Calculated properties

compound  space group  system  method  result  observed
Sn3VS8  R-3m  -  PET-OMat-S (machine-learned potential)  shear modulus (Hill average) 23.39 GPa; Young's modulus (Hill average) 58.05 GPa; elastic constant C11 66.10 GPa; elastic constant C12 21.03 GPa; elastic constant C13 19.49 GPa; elastic constant C33 85.58 GPa  -
ScSb  P63/mmc  -  DFT-PBE  shear modulus (Hill average) 11.32 GPa; Young's modulus (Hill average) 31.55 GPa; Poisson's ratio (Hill average) 0.393  -
AlIn4AsSb4  R3m  -  PET-OMAD-S (machine-learned potential)  shear modulus (Hill average) 23.32 GPa; Young's modulus (Hill average) 59.99 GPa; elastic constant C11 82.95 GPa; elastic constant C12 31.68 GPa; elastic constant C13 25.99 GPa; elastic constant C33 87.42 GPa  -
ordered MgBr0.5Cl1.5  C2/m  -  MACE-MPA-0+D3(BJ) (machine-learned potential)  shear modulus (Hill average) 11.85 GPa; Young's modulus (Hill average) 29.58 GPa; highest zone-centre vibration of the computed cell 333.4 cm⁻¹; energy relative to the Cm order 0.396 meV/atom; Poisson's ratio (Hill average) 0.248  -
Ge2TiZrO6  P4/mmm  -  SevenNet-l3i5 (machine-learned potential)  shear modulus (Hill average) 61.62 GPa; Young's modulus (Hill average) 164.8 GPa; elastic constant C11 258.6 GPa; elastic constant C12 161.0 GPa; elastic constant C13 94.91 GPa; elastic constant C33 297.1 GPa  -
rutile SnO2  P42/mnm  -  optB88-vdW  shear modulus (Hill average) 82.55 GPa; Young's modulus (Hill average) 211.3 GPa; elastic constant C11 200.1 GPa; elastic constant C12 133.3 GPa; elastic constant C13 112.7 GPa  shear modulus = 98 GPa (polycrystal, ultrasonic), Young's modulus = 263 GPa (298 K), C11 = 261.7 GPa (single crystal), C12 = 177.2 GPa (cassiterite (rutile structure), 298 K), C13 = 156 GPa (single crystal, ultrasonic pulse superposition)
Zr2LaKO6  Pmm2  -  SevenNet-0 (machine-learned potential)  shear modulus (Hill average) 58.17 GPa; Young's modulus (Hill average) 151.4 GPa; Poisson's ratio (Hill average) 0.301; longitudinal speed of sound in a polycrystal 6.315 km/s; transverse speed of sound in a polycrystal 3.369 km/s; elastic Debye temperature 456.5 K  -
C3Si3N8  R3  -  PET-OMat-S+D3(BJ) (machine-learned potential)  shear modulus (Hill average) 124.8 GPa; Young's modulus (Hill average) 315.9 GPa; elastic constant C11 511.6 GPa; elastic constant C12 157.8 GPa; elastic constant C13 149.9 GPa; elastic constant C33 233.3 GPa  -
PdCo2Fe3  P-3m1  -  MACE-MPA-0 (machine-learned potential)  shear modulus (Hill average) 67.49 GPa; Young's modulus (Hill average) 181.1 GPa; elastic constant C11 317.8 GPa; elastic constant C12 142.5 GPa; elastic constant C13 112.2 GPa; elastic constant C33 342.8 GPa  -
fcc Ir  Fm-3m  -  GFN1-xTB (tight binding)  shear modulus (Hill average) 108.5 GPa; Young's modulus (Hill average) 277.7 GPa; elastic constant C11 348.3 GPa; elastic constant C12 141.7 GPa; elastic constant C44 112.0 GPa  shear modulus = 200 GPa, Young's modulus = 524 GPa (annealed), C11 = 580 GPa (single crystal, 300 K), C12 = 242 GPa (fcc, 298 K), C44 = 256 GPa (single crystal, 300 K)
Cs2PdC2  P-3m1  -  DFT-r2SCAN  shear modulus (Hill average) 12.30 GPa; Young's modulus (Hill average) 32.67 GPa; elastic constant C11 33.54 GPa; elastic constant C12 17.89 GPa; elastic constant C13 10.05 GPa  -
ordered Ga0.2Sc0.8N  R-3m  -  PET-OMat-S (machine-learned potential)  shear modulus (Hill average) 107.8 GPa; Young's modulus (Hill average) 273.6 GPa; elastic constant C11 388.2 GPa; elastic constant C12 121.2 GPa; elastic constant C13 89.66 GPa; elastic constant C33 400.6 GPa  -
InBP2  P3m1  -  PET-OMat-S (machine-learned potential)  shear modulus (Hill average) 43.73 GPa; Young's modulus (Hill average) 110.9 GPa; elastic constant C11 112.3 GPa; elastic constant C12 34.00 GPa; elastic constant C13 64.44 GPa; elastic constant C33 226.4 GPa  -
SrTi2SnO6  Fm-3m  -  SevenNet-0 (machine-learned potential)  shear modulus (Hill average) 88.82 GPa; Young's modulus (Hill average) 226.4 GPa; elastic constant C11 286.6 GPa; elastic constant C12 108.1 GPa; elastic constant C44 88.54 GPa  -
HgMgTe2  P63mc  -  MACE-MPA-0 (machine-learned potential)  shear modulus (Hill average) 13.31 GPa; Young's modulus (Hill average) 35.34 GPa; elastic constant C11 55.69 GPa; elastic constant C12 28.55 GPa; elastic constant C13 20.63 GPa; elastic constant C33 56.92 GPa  -
AlMo4Se8  F-43m  -  PET-OMat-S (machine-learned potential)  shear modulus (Hill average) 41.55 GPa; Young's modulus (Hill average) 105.2 GPa; elastic constant C11 123.6 GPa; elastic constant C12 50.56 GPa; elastic constant C44 45.30 GPa; Poisson's ratio (Hill average) 0.266  -
AlCl3  R-3c  -  DFT (LDA)  shear modulus (Hill average) 39.46 GPa; Young's modulus (Hill average) 95.10 GPa; elastic constant C11 95.21 GPa; elastic constant C12 19.48 GPa; elastic constant C13 35.12 GPa  -
AlGaIn2Sb4  I-4  -  PET-OMat-S (machine-learned potential)  shear modulus (Hill average) 22.24 GPa; Young's modulus (Hill average) 56.41 GPa; elastic constant C11 60.72 GPa; elastic constant C12 30.83 GPa; elastic constant C13 30.55 GPa; elastic constant C33 59.60 GPa  -
cadmoselite (CdSe)  -  -  DFT-PBEsol  shear modulus (Hill average) 14.80 GPa; Young's modulus (Hill average) 40.57 GPa; elastic constant C11 72.96 GPa; elastic constant C12 44.53 GPa; elastic constant C13 38.05 GPa  shear modulus = 15.29 GPa (polycrystal, 295 K, from pulse-echo speeds of sound), Young's modulus = 42 GPa, C11 = 74.1 GPa, C12 = 45.2 GPa, C13 = 39.3 GPa (hexagonal, point group 6mm, single crystal)
TiNb3Ta2C6  Pm  -  PET-OMat-S (machine-learned potential)  shear modulus (Hill average) 169.2 GPa; Young's modulus (Hill average) 425.4 GPa; Poisson's ratio (Hill average) 0.257; longitudinal speed of sound in a polycrystal 7.411 km/s; transverse speed of sound in a polycrystal 4.239 km/s; elastic Debye temperature 627.2 K  -
cubic PbCsBr3  -  -  DFT-PBE  shear modulus (Hill average) 7.98 GPa; Young's modulus (Hill average) 20.95 GPa; elastic constant C11 42.96 GPa; elastic constant C12 6.49 GPa; elastic constant C44 4.24 GPa  C44 = 2.45 GPa (at 420 K, by inelastic neutron scattering, on a single crystal); PbCsBr3 (Pnma): Young's modulus = 15.8 GPa
InGaAl2As2Sb2  C2  -  SevenNet-l3i5 (machine-learned potential)  shear modulus (Hill average) 22.29 GPa; Young's modulus (Hill average) 58.58 GPa; highest zone-centre vibration of the computed cell 311.5 cm⁻¹; energy relative to the Fmm2 order 0.806 meV/atom  -
Ti2MnCdO6  R3  -  MACE-MPA-0 (machine-learned potential)  shear modulus (Hill average) 56.19 GPa; Young's modulus (Hill average) 151.3 GPa; elastic constant C11 283.6 GPa; elastic constant C12 145.0 GPa; elastic constant C13 103.2 GPa; elastic constant C33 230.4 GPa  -
WSiC2  P3m1  -  PET-MAD-S 1.6 (machine-learned potential)  shear modulus (Hill average) 82.11 GPa; Young's modulus (Hill average) 220.7 GPa; elastic constant C11 367.6 GPa; elastic constant C12 153.1 GPa; elastic constant C13 145.4 GPa; elastic constant C33 523.3 GPa  -
CoW3Si8  Immm  -  PET-OMat-S (machine-learned potential)  shear modulus (Hill average) 115.1 GPa; Young's modulus (Hill average) 289.6 GPa  -
Ag3Al5  Amm2  -  EAM (force field)  shear modulus (Hill average) 28.79 GPa; Young's modulus (Hill average) 78.96 GPa  -
Sr2ZrRuO6  P4/mmm  -  SevenNet-0 (machine-learned potential)  shear modulus (Hill average) 67.79 GPa; Young's modulus (Hill average) 176.8 GPa; elastic constant C11 273.2 GPa; elastic constant C12 88.80 GPa; elastic constant C13 90.66 GPa; elastic constant C33 267.2 GPa  -
ZnCdSSe  R3m  -  Stillinger-Weber (force field)  shear modulus (Hill average) 37.59 GPa; Young's modulus (Hill average) 95.15 GPa; elastic constant C11 119.7 GPa; elastic constant C12 41.06 GPa; elastic constant C13 39.81 GPa; elastic constant C33 128.6 GPa  -
ordered Sc0.5Ga0.5N  R-3m  on the lattice of InGaN2  MACE-MPA-0 (machine-learned potential)  shear modulus (Hill average) 46.16 GPa; Young's modulus (Hill average) 124.3 GPa; elastic constant C11 305.8 GPa; elastic constant C12 106.9 GPa; elastic constant C13 29.53 GPa; elastic constant C33 279.6 GPa  -
Ga3P2As  I-4m2  -  MACE-MPA-0+D3(BJ) (machine-learned potential)  shear modulus (Hill average) 41.26 GPa; Young's modulus (Hill average) 106.2 GPa; elastic constant C11 145.1 GPa; elastic constant C12 38.54 GPa; elastic constant C13 64.25 GPa; elastic constant C33 120.9 GPa  -
InGaSiGeO7  P1  -  MACE-MPA-0 (machine-learned potential)  shear modulus (Hill average) 55.39 GPa; Young's modulus (Hill average) 146.0 GPa  -
Cd2Zr  Fd-3m  -  PET-OMat-S (machine-learned potential)  shear modulus (Hill average) 40.26 GPa; Young's modulus (Hill average) 104.6 GPa; elastic constant C11 143.0 GPa; elastic constant C12 58.39 GPa; elastic constant C44 38.95 GPa; Poisson's ratio (Hill average) 0.299  -